First-principles data

rev-vdW-DF2 predicts that trigonal ordered MoS₁.₅Se₀.₅ in P3m1 has a V/N of 18.2 A^3/atom.
DFT (PBEsol) predicts that SrSc2PbO6 in P4/mmm (at 3 GPa) has a V/N of 13.4 A^3/atom.
DFT (PBEsol) gives trigonal ScCu₂GaO₄ in P3̄m1 (+1.6% uniaxial strain along [0001]) a V/N of 11.8 A^3/atom.
DFT-LDA gives orthorhombic Ti₂N₂ClBr in Pmm2 (+1.5% biaxial strain in the (001) plane) a V/N of 16.8 A^3/atom.
DFT (PBEsol) predicts that rhombohedral ordered AlP₀.₅As₀.₅ in R3m (+3% uniaxial strain along [0001]) has a V/N of 22.0 A^3/atom.
PET-OMAD-S (machine-learned potential) gives 4H-Ge (-3% biaxial strain in the (0001) plane) a V/N of 21.8 A^3/atom. In the lab, unstrained Ge (Fd-3m) shows a volume of 22.63 Å³/atom (298 K, diffraction).
EAM (force field) gives khatyrkite (Al₂Cu) a V/N of 15.8 A^3/atom. In the lab, it shows a volume of 14.96 Å³/atom (diffraction).
PBE+D3(BJ) gives In2Sb2Se3Te3 in R3m a V/N of 28.1 A^3/atom.
rigid-ion Morse (force field) predicts that tetragonal TiGeO₄ in P4̄m2 (at 2 GPa) has a V/N of 10.8 A^3/atom.
PET-OMat-S (machine-learned potential) predicts that cubic ordered Zn₀.₂₅Cd₀.₇₅O in P4̄3m (+0.5% biaxial strain in the (111) plane) has a V/N of 15.8 A^3/atom.
PET-OMAD-S (machine-learned potential) predicts that tetragonal CoNiAl₂ in P4/mmm (at 3 GPa) has a V/N of 11.3 A^3/atom.
PET-OMat-S (machine-learned potential) gives AlSb in F-43m a V/N of 30.2 A^3/atom. Experimentally, it has a volume of 28.86 Å³/atom (diffraction).
DFT (PBEsol) predicts that orthorhombic Ca₃Mn₂O₇ in Cmc2₁ (+3% uniaxial strain along [001]) has a V/N of 11.1 A^3/atom. As measured, unstrained Ca3Mn2O7 (Cmc21) has a volume of 11.10 Å³/atom (298 K, diffraction).
DFT (PBE) predicts that rutile SnO2 in P42/mnm has a V/N of 12.6 A^3/atom. Measurements on SnO2 (P42/mnm) find a volume of 11.92 Å³/atom (diffraction).
DFT (PBE) gives NbMn2 in P63/mmc (no spin) a V/N of 13.1 A^3/atom.
DFT (PBEsol) predicts that trigonal CoCuAl in P3m1 has a V/N of 11.9 A^3/atom.